{"compound": "tetragonal Zr2WIn", "space_group": "P4/mmm, #123", "method": "PET-OMat-S (machine-learned potential)", "mean atomic volume [Å³/atom]": 20.7}
{"compound": "tetragonal Sr2Au", "space_group": "I4/mcm, #140", "method": "SCAN", "density of states N(E) averaged over approximately EF ± 0.2 eV [states/eV per atom]": 0.801}
{"compound": "trigonal TiWNbC3", "space_group": "P3m1, #156", "method": "WC", "ΔEf [eV atom⁻¹]": -0.56}
{"compound": "tetragonal TbAgTe2", "space_group": "P-421m, #113", "method": "PBEsol", "length of lattice vector a [Å]": 6.968, "c lattice constant [Å]": 9.400, "mass per unit volume [g/cm3]": 7.598, "average nearest-neighbor distance ⟨dNN⟩ [Å]": 2.889, "minimum first-shell coordination distance d_min of Ag [Å]": 2.860, "longest Ag–X distance (X = first-shell neighbor) [Å]": 2.860}
{"compound": "rhombohedral Nb2Ti3Ir", "space_group": "R-3m, #166", "system": "fixed Zr2Ti3Ir cell", "method": "HISS", "density of states N(E) averaged over approximately EF ± 0.2 eV [states/eV per atom]": 0.544}
{"compound": "BaSi2", "space_group": "P6/mmm", "experiment": "volume = 26.87 Å³/atom (diffraction)", "method": "MS0", "mean atomic volume [Å³/atom]": 24.7}
{"compound": "rhombohedral potassium hexafluoroarsenate", "space_group": "R-3, #148", "system": "+3% strain applied along the [0001] axis", "experiment": "unstrained KAsF6 (R-3): highest zone-centre phonon = 703 cm⁻¹ (powder, infrared absorption)", "method": "PBEsol", "remark": "without LO-TO splitting", "ω_max(Γ) [cm⁻¹]": 654}
{"compound": "TiSe2", "space_group": "P63mc", "method": "HSE06+D3(BJ)", "lowest ω_opt(Γ) (< 0 if imaginary) [cm⁻¹]": 30.06}
{"compound": "double perovskite tricalcium tungstate", "system": "biaxially strained by +2.4% in the (100) plane, cell otherwise fixed", "method": "r2SCAN", "lowest ω_opt(Γ) (< 0 if imaginary) [cm⁻¹]": 67.84}
{"compound": "tetragonal Ga2SiSe", "space_group": "I-42d, #122", "method": "r2SCAN+D3(BJ)", "static dielectric constant": 14.0}
{"compound": "15R-SiC", "space_group": "R3m", "method": "Tersoff (force field)", "lowest ω_opt(Γ) (< 0 if imaginary) [cm⁻¹]": 194.1}
{"compound": "rhombohedral Ba2CaZn3O3S3", "space_group": "R3, #146", "system": "ε_biax = -1.5% in the (0001) plane", "method": "HSE06", "computed band gap [eV]": 3.79}
{"compound": "trigonal InBiCl6", "space_group": "P312, #149", "method": "vdW-DF-cx", "mean atomic volume [Å³/atom]": 29.4}
{"compound": "tetragonal BeCd4S5", "space_group": "I-4m2, #119", "method": "r2SCAN", "remark": "without LO-TO splitting", "ω_max(Γ) [cm⁻¹]": 507}
{"compound": "trigonal InAl3As3Bi", "space_group": "P3m1, #156", "method": "BEEF-vdW", "G_VRH [GPa]": 27.51, "Young's modulus (Voigt–Reuss–Hill average) [GPa]": 69.91, "elastic tensor component C11 [GPa]": 89.35, "elastic tensor component C12 [GPa]": 36.28, "elastic tensor component C13 [GPa]": 23.93, "elastic tensor component C33 [GPa]": 110.5}
{"compound": "trigonal SrGe2Se3", "space_group": "P-3m1, #164", "method": "GW (G₀W₀@PBE)", "computed lowest direct bandgap [eV]": 1.176}
{"compound": "BeTe", "space_group": "F-43m", "system": "+2.25% shear strain between [110] and [001]", "experiment": "BeTe (F-43m): highest zone-centre phonon = 461 cm⁻¹ (film, Raman scattering)", "method": "GFN1-xTB (tight binding)", "remark": "without LO-TO splitting", "ω_max(Γ) [cm⁻¹]": 634}
{"compound": "tetragonal Ta4WMo", "space_group": "P4/mmm, #123", "method": "vdW-DF3-opt1", "remark": "without LO-TO splitting", "ω_max(Γ) [cm⁻¹]": 217}
{"compound": "monoclinic CdZn3Se3Te", "space_group": "Cm, #8", "method": "Stillinger-Weber (force field)", "G_VRH [GPa]": 30.31, "Young's modulus (Voigt–Reuss–Hill average) [GPa]": 79.02, "highest Gamma-point phonon wavenumber of the calculated cell [cm⁻¹]": 318.7, "Hill-averaged Poisson ratio": 0.303, "polycrystalline longitudinal sound velocity [km s⁻¹]": 4.415, "vt (polycrystal) [km s⁻¹]": 2.345}
{"compound": "orthorhombic HgZn3S2Se2", "space_group": "Pmm2, #25", "method": "PBEsol", "lowest ω_opt(Γ) (< 0 if imaginary) [cm⁻¹]": 29.13}
{"compound": "trigonal CuRh2", "space_group": "P-3m1, #164", "system": "fixed IrRh2 cell", "method": "HSE06", "computed band gap [eV]": 0.00}
{"compound": "tetragonal Mo5CuAl2", "space_group": "P-4m2, #115", "method": "HSE06", "computed band gap [eV]": 0.00}
{"compound": "rhombohedral ScGeSbTe4", "space_group": "R3m, #160", "system": "biaxially strained by +3% in the (0001) plane, cell otherwise fixed", "method": "HSE06", "computed band gap [eV]": 0.53}
{"compound": "trigonal V4CP2N", "space_group": "P-3m1, #164", "method": "PET-OMat-S (machine-learned potential)", "mean atomic volume [Å³/atom]": 11.1}
{"compound": "PtGe", "space_group": "R-3m", "experiment": "PtGe (Pnma): formation enthalpy = -91 kJ/mol (by direct synthesis calorimetry)", "method": "r2SCAN", "ΔEf [eV atom⁻¹]": -0.38}
{"compound": "tetragonal NiAu2In", "space_group": "P4/mmm, #123", "system": "fixed PdAu2In cell", "method": "MS0", "density of states N(E) averaged over approximately EF ± 0.2 eV [states/eV per atom]": 0.457, "average vF [10⁵ m/s]": 6.103, "spin polarization near the Fermi level [%]": -5.45, "maximum spin magnetic moment on a single atom [Bohr magnetons]": 0.423}
{"compound": "Ni5SbTe2", "space_group": "I4/mmm", "method": "rVV10", "mean atomic volume [Å³/atom]": 17.8}
{"compound": "monoclinic ZnInGaGeN4", "space_group": "Pm, #6", "system": "fixed ZnInGaSnN4 cell", "method": "PET-OMAD-S (machine-learned potential)", "remark": "without LO-TO splitting", "ω_max(Γ) [cm⁻¹]": 657}
{"compound": "In4GaP2Sb3", "space_group": "R3m", "system": "+1% biaxial strain in the (0001) plane", "method": "SevenNet-l3i5+D3(BJ) (machine-learned potential)", "lowest ω_opt(Γ) (< 0 if imaginary) [cm⁻¹]": 20.86}
{"compound": "2H-copper gallium oxide", "method": "RPA@r2SCAN", "ΔE relative to R-3m [meV/atom]": 6.95}
{"compound": "monoclinic CaZn3Se4", "space_group": "Pm, #6", "method": "PBEsol", "remark": "doubtful", "one-third of the trace of the high-frequency dielectric tensor": 6.598, "orientationally averaged refractive index in the long-wavelength limit": 2.569}
{"compound": "Mg3Co2Ga", "space_group": "P4/mmm", "method": "PBEsol", "ΔEf [eV atom⁻¹]": 0.13}